DFT results

| Crystal | Space group | System | experimental value | Theory | Result |
|---|---|---|---|---|---|
| ScNiZn4 | Pmma | - | - | DFT (r2SCAN) | lattice constant a 7.068 angstrom; cell parameter along the b axis 3.948 angstrom; c-axis lattice parameter 6.449 angstrom |
| CdZn3S3Se | P3m1 | - | - | hybrid DFT (HSE06) | lattice constant a 3.951 angstrom; c-axis lattice parameter 26.11 angstrom |
| Ba2Ag | P31m | Zn substituting for Ag (site 1 of 2), 1 in 9 | - | DFT (r2SCAN) | lattice constant a 9.058 angstrom; c-axis lattice parameter 5.356 angstrom; mean dopant-site bond length (CN = 9) 3.601 angstrom; volume change per atom -0.150 % |
| GeSnS2Te2 | C2/m, #12 | - | - | rev-vdW-DF2 | lattice constant a 6.485 angstrom; cell parameter along the b axis 3.750 angstrom; c-axis lattice parameter 12.63 angstrom; calculated density 5.522 g/cm³; average distance from each atom to its closest neighbor 2.717 angstrom; average nearest-neighbor distance around Ge (CN = 6) 2.818 angstrom |
| MnHfAs2 | P-3m1 | Sb substituting for As (next to 3 Hf and 3 Mn), 1 in 16 | - | DFT (r2SCAN) | lattice constant a 3.779 angstrom; c-axis lattice parameter 12.45 angstrom; mean dopant-site bond length (CN = 6) 2.804 angstrom; volume change per atom 1.350 % |
| Au2Ca | Imma, #74 | - | a = 4.6, b = 7.085, c = 8.055 Å (diffraction, on the paper's own axes) | DFT (r2SCAN) | lattice constant a 4.622 angstrom; cell parameter along the b axis 7.076 angstrom; c-axis lattice parameter 8.203 angstrom |
| Zr3Au3Cu2 | P-62m | - | - | DFT (r2SCAN) | lattice constant a 6.905 angstrom; c-axis lattice parameter 3.486 angstrom; calculated density 11.44 g/cm³; average distance from each atom to its closest neighbor 2.678 angstrom; shortest interatomic distance d_min 2.644 angstrom |
| IrO2 | P4_2/mnm, #136 | - | a = 4.498, c = 3.154 Å (tetragonal), density 11.7 g/cm³ | DFT (PBEsol) | lattice constant a 4.485 angstrom; c-axis lattice parameter 3.165 angstrom; calculated density 11.70 g/cm³; average distance from each atom to its closest neighbor 1.959 angstrom; shortest interatomic distance d_min 1.959 angstrom |
| Ga2SeS | - | N atom occupying a S lattice site in a sheet, 1 of 8 replaced | - | hybrid DFT (HSE06) | lattice constant a 3.669 angstrom; cell parameter along the b axis 6.347 angstrom; thickness d from the bottommost to the topmost atom 4.850 angstrom; mean dopant-site bond length (CN = 3) 1.941 angstrom; areal strain based on area per atom -1.523 % |
| Sn2S3Te | Pm, #6 | - | - | r2SCAN+D3(BJ) | lattice constant a 6.533 angstrom; cell parameter along the b axis 3.753 angstrom; c-axis lattice parameter 12.57 angstrom |
| Ga4AgSr2Ge3 | C222, #21 | Si atom occupying a Ge lattice site (4-fold site), 1 of 9 replaced | - | DFT (r2SCAN) | lattice constant a 6.444 angstrom; cell parameter along the b axis 6.529 angstrom; c-axis lattice parameter 10.28 angstrom; mean dopant-site bond length (CN = 4) 2.586 angstrom; volume change per atom -0.561 % |
| anatase TiO2 | - | - | a = 3.78, c = 9.49 Å (anatase), density 3.9 g/cm³ (anatase) | DFT (r2SCAN) | lattice constant a 3.786 angstrom; c-axis lattice parameter 9.590 angstrom; calculated density 3.858 g/cm³; average distance from each atom to its closest neighbor 1.937 angstrom; shortest interatomic distance d_min 1.937 angstrom |
| Ba3ZrTa2O9 | P4/mmm | - | - | DFT (r2SCAN) | lattice constant a 4.129 angstrom; c-axis lattice parameter 12.39 angstrom |
| Sn4As3Se | Cmmm | - | - | DFT (r2SCAN) | lattice constant a 8.210 angstrom; cell parameter along the b axis 11.66 angstrom; c-axis lattice parameter 4.093 angstrom; calculated density 6.598 g/cm³; average distance from each atom to its closest neighbor 2.874 angstrom; average nearest-neighbor distance around Se (CN = 6) 2.960 angstrom |
| Pb4SeTe3 | R-3m, #166 | - | - | DFT (r2SCAN) | lattice constant a 4.558 angstrom; c-axis lattice parameter 89.24 angstrom |
| NbMo3Se4Te4 | P3m1 | In substituting for Mo (next to 6 Se), 1 in 9 | - | r2SCAN+rVV10 | lattice constant a 3.512 angstrom; c-axis lattice parameter 26.91 angstrom; mean dopant-site bond length (CN = 6) 2.784 angstrom; volume change per atom 2.248 % |